Simulation summary

DFT-PBEsol run on MnCo₄Al₅ (P4/mmm) finished: mean atomic volume = 11.5 A^3/atom
DFT-r2SCAN run on ordered Sn₀.₅Ge₀.₅Te (C2), neutral Te antisite on the Ge site (TeGe) (site 1 of 3), supercell of 36 atoms finished: average nearest-neighbor outward relaxation at the defect site = 0.132 Å, maximum atomic displacement in the host lattice = 0.321 Å
DFT (LDA) run on Ti₄GaN₂ (Cmcm) finished: density of states within about 0.4 eV of the Fermi energy = 0.486 states/eV per atom
HISS run on GeCu₂O₄ (Fddd) finished: theoretical largest Eg near the Fermi energy = 4.290 eV, theoretical energy gap between occupied and unoccupied states = 4.290 eV, maximum local spin moment = 0.792 μB [measured: GeCu2O4 (I41/amd): ordered moment 0.89 μB (for Cu, 2 K, neutron powder diffraction)]
DFT-PBEsol run on CaAg₂SnGe (Cmcm) finished: formation enthalpy = -0.33 eV/atom
DFT-HSE06 run on SrTcO₃ (Imma), neutral interstitial H (Hᵢ), 30 atoms per supercell, pure elements as reference (remark: doubtful: it includes the strain energy of another functional's geometry) finished: energy of formation = 0.58 eV
DFT-r2SCAN run on HfMnCu₄Ga₂ (P4/mmm) finished: net magnetization = 0.51 μ_B/atom
DFT-PBEsol run on SrSiBi₂O₈ (P-3) finished: maximum zone-centre vibrational frequency of the computational cell = 716.7 1/cm
DFT (LDA) run on Ca3PdAg2 (P4/mmm) finished: density of states within about 0.4 eV of the Fermi energy = 0.555 states/eV per atom
DFT-PBEsol run on CsRbNa₂Cu₂P₂ (Pm) finished: arithmetic mean of the Voigt and Reuss shear moduli = 10.51 GPa, VRH-averaged elastic modulus E = 26.88 GPa, maximum zone-centre vibrational frequency of the computational cell = 364.6 1/cm, formation energy referenced to the P21/m phases of CsNaCuP and RbNaCuP = 4.086 meV per atom, Poisson's ratio (Hill) = 0.279, longitudinal wave velocity of the polycrystalline aggregate = 3.111 km/s
TM run on B₂PSb(11-20) surface (R3m), 5.2 Å thick (remark: doubtful) finished: work function = 5.33 eV
DFT-r2SCAN run on In₄N₂AsSb (Pmm2), Te replacing As (TeAs), site fraction 1/4 finished: lattice parameter a = 3.904 Å, lattice parameter b = 8.082 Å, unit cell dimension c = 5.832 Å, avg. dopant–NN distance (4 neighbors) = 2.816 Å, volumetric strain based on volume per atom = 1.989 %
SG4 run on La5Ga2Sn (I4/mcm), neutral Ga-on-La antisite (6-fold site), 32-atom cell finished: density of states within about 0.4 eV of the Fermi energy = 0.997 states/eV per atom
PBEsol+DMFT run on La₄CoBi₂ (Cmmm) finished: largest long-lived d-shell local moment in the paramagnetic state = 0.064 μB, largest equal-time local magnetic moment of any d shell = 1.380 μB, mass enhancement factor = 1.037
r2SCAN+SOC run on Cu₄GaTe₅ (Cm), neutral Ga antisite on the Cu site (GaCu) (site 1 of 4), 30 atoms per supercell, pure elements as reference (remark: doubtful: it includes the strain energy of another functional's geometry) finished: energy of formation = -0.79 eV
SevenNet-l3i5 (machine-learned potential) run on La₃CeCo₂Ni₂N₂ (Fmmm) finished: formation enthalpy = -0.56 eV/atom